First-principles data

According to DFT (r2SCAN), the (0 1 0) surface plane of monoclinic Co2Sc3Si4 (space group C2/m) (7.8 Å film) has a workfunction of 4.26 eV.
At the DFT (PBEsol) level, the (1 0 1) surface plane of rutile-type silica (9.0 Å film) shows an E_surf of 2.18 J m⁻². When SiO2 (phase not stated) is measured, the mean surface energy is 0.287 J/m² (surface free energy in vacuo).
At the hybrid DFT (HSE06) level, gallium replacing zinc (Ga_{Zn}) (next to 4 Te) in monoclinic STe4Zn5 (space group Cm) (1 in 25) (remark: doubtful: it includes the strain energy of another functional's geometry) shows an energy of substitution of 1.66 eV.
According to hybrid DFT (HSE06), the (010) surface of Ag5BiTe6 (space group C2/m) (18.6 Å film) has a density of states within about 0.2 eV of the Fermi energy of 0.482 states/eV per atom.
At the mTASK level, a neutral antimony monovacancy (V_{Sb}) (6-fold site) in a sheet of BiSb2ScSe6 (20-atom cell) (remark: doubtful) shows a workfunction of 5.88 eV.
According to DFT (r2SCAN), tetragonal AuTi2V (space group P4/mmm) has a density of states within about 0.4 eV of the Fermi energy of 1.104 states/eV per atom.
According to r2SCAN+D3(BJ), Sb substituting for S (site 1 of 6) in BiAs3S6 (space group P21/m) (1 in 24) has an a-axis lattice constant of 11.26 Å, a unit-cell parameter b of 3.709 Å, a c lattice constant of 11.62 Å, an average of the 3 shortest interatomic distances from the doping site of 2.740 Å and a volumetric strain based on volume per atom of 1.917 %.
At the DFT (r2SCAN) level, the (11-20) surface plane of rhombohedral Ca3La2 (space group R-3m) (7.5 Å film) shows a mean nearest-neighbour distance of 3.593 Å, a separation of the film's two opposite outermost atomic planes of 5.831 Å and a minimum interatomic distance of 3.157 Å.
At the DFT (PBEsol) level, the (11-20) surface plane of trigonal Li2N2U (space group P-3m1) (6.9 Å film) shows a density of states within about 0.2 eV of the Fermi energy of 0.856 states/eV per atom, a spin polarisation near the Fermi level of 85.30 % and a largest local magnetic moment (spin contribution) of 1.274 Bohr magnetons.
According to DFT (PBEsol), a neutral erbium monovacancy (V_{Er}) in tetragonal ErIr2Si2 (space group I4/mmm) (25-atom cell) (remark: doubtful) has a density of states within about 0.4 eV of the Fermi energy of 0.952 states/eV per atom.
At the DFT (r2SCAN) level, a neutral Li interstitial in ScIn7N8 (space group C2/m) (32-atom cell) shows a maximum host-atom displacement Δr_max of 0.289 Å.
At the DFT (PBEsol) level, monoclinic Cs4GePb3Sb4 (space group Cm) (remark: doubtful: the gap is so narrow that the bands may be inverted) shows a mh* (harmonic average over directions) of 0.259 m_0.
According to DFT (r2SCAN), BaYCo4P4 (space group P4/mmm) has a ΔHf of -0.92 eV per atom.
At the DFT (PBEsol) level, potassium replacing barium (K_{Ba}) in orthorhombic AuBaGe2Pd (space group Cmme) (1 in 6) shows an energy of substitution of 1.86 eV.
According to DFT (r2SCAN), a neutral hafnium monovacancy (V_{Hf}) in trigonal As2HfMn (space group P-3m1) (32-atom cell) has a density of states within about 0.4 eV of the Fermi energy of 0.291 states/eV per atom, a spin polarisation near the Fermi level of 21.61 %, a net spin magnetization integrated over the cell of 32.37 Bohr magnetons and a largest local magnetic moment (spin contribution) of 4.162 Bohr magnetons.
According to vdW-DF3-opt1, the (0 1 0) surface plane of orthorhombic MoTaW2 (space group Immm) (6.7 Å film) has a density of states within about 0.2 eV of the Fermi energy of 0.987 states/eV per atom.
At the DFT (r2SCAN) level, orthorhombic GeHfO8Sn2 (space group Cmmm) shows an a-axis lattice constant of 6.621 Å, a unit-cell parameter b of 6.647 Å and a c lattice constant of 6.268 Å.
According to DFT (r2SCAN), monoclinic Ga2HfNi4Sb2Zr3 (space group C2) has an enthalpy of mixing ΔH_mix from the I-42d end members Zr2Ni2GaSb and Hf2Ni2GaSb of 0.485 meV/atom.
According to hybrid DFT (HSE06), the (010) surface of Gd2B3C2 (space group Cmmm) (13.6 Å film) has a calculated Eg of 0.00 eV.
According to DFT (PBEsol), carbon replacing sulfur (C_{S}) (3-fold site) in chalcostibite copper antimony disulfide (space group Pnma) (1 in 16) has a calculated largest gap near EF of 0.357 eV and a calculated ε(lowest unoccupied) − ε(highest occupied) of 0.000 eV. When CuSbS2 (Pnma) is measured, the optical gap is 1.4 eV (taken as an indirect edge, at an unstated temperature, by diffuse reflectance, on a powder).
According to r2SCAN+rVV10, HfCo4Al3 (space group P4/mmm) has a density of states within about 0.4 eV of the Fermi energy of 0.402 states/eV per atom, a spin polarisation near the Fermi level of 45.86 % and a largest local magnetic moment (spin contribution) of 0.553 Bohr magnetons.
At the DFT (PBEsol) level, germanium replacing aluminum (Ge_{Al}) (site 3 of 4) in rhombohedral Al4As4CdS (space group R3m) (1 in 16) shows an energy of substitution of 1.54 eV.
According to hybrid DFT (HSE06), the (001) surface of BaMgS2 (space group Pnma) (6.9 Å film) has a calculated direct band gap of 3.346 eV.
According to optB88-vdW, monoclinic AlNaS3SeZn2 (space group Cm) (remark: doubtful) has a mh* (harmonic average over directions) of 1.037 m_0.
According to RS-DDH, platinum replacing tungsten (Pt_{W}) (next to 6 Se) in trigonal MoSe3Te5W3 (space group P3m1) (1 in 9) has a calculated ε(lowest unoccupied) − ε(highest occupied) of 0.000 eV, a net spin magnetization integrated over the cell of 2 Bohr magnetons and a largest local magnetic moment (spin contribution) of 0.650 Bohr magnetons.
According to DFT (r2SCAN), HfNiAl5 (space group P4/mmm) has a density of states within about 0.4 eV of the Fermi energy of 0.347 states/eV per atom.
At the hybrid DFT (HSE06) level, LiLuSTe (space group P3m1) shows an electron band mass of 0.64 m_0.
At the rev-vdW-DF2 level, monoclinic HfSe8Ti2Zr (space group C2/m) shows a calculated Eg of 0.00 eV.
According to DFT (PBEsol), the (11-20) surface plane of hexagonal lutetium scandate (space group P63/mmc) (5.3 Å film) has an ionization potential of 4.55 eV.
According to r2SCAN+rVV10, C substituting for N in MoN (space group Pm-3m) (1 in 12) has a density of states within about 0.4 eV of the Fermi energy of 0.355 states/eV per atom.
According to hybrid DFT (HSE06), tetragonal Al2Ni3Ta (space group P4/mmm) has a mean atomic volume of 12.5 Å3/atom.
At the hybrid DFT (HSE06) level, neutral boron in an interstitial position (B_{i}) in rhombohedral CoHf2V3 (space group R-3m) (24-atom cell, from the pure elements) (remark: doubtful: it includes the strain energy of another functional's geometry) shows an E_form of 0.19 eV.